Simulation summary

PET-OMAD-S (machine-learned potential) gives the ZrSiC2(11-20) surface (No. 160) (d_slab = 6.6 Å) a surface energy per unit area of 1.41 J/m^2. HSE06@PBE predicts that the GeSi2(11-20) surface (No. 164) (slab thickness 3.9 Å, H-passivated) has a CBM depth below vacuum of 2.66 eV. hybrid DFT (HSE06) gives a (100)-oriented surface of argutite (GeO2) (d_slab = 8.9 Å) a computed direct gap Eg,dir of 3.985 eV. When bulk GeO2 (rutile, P42/mnm) is measured, the band gap is 4.68 eV (10 K, optical absorption). hybrid DFT (HSE06) predicts that the (100) surface of LaCeO2Te (I4mm) (4.1 Å film) has a maximum spin magnetic moment on a single atom of 0.984 μ_B.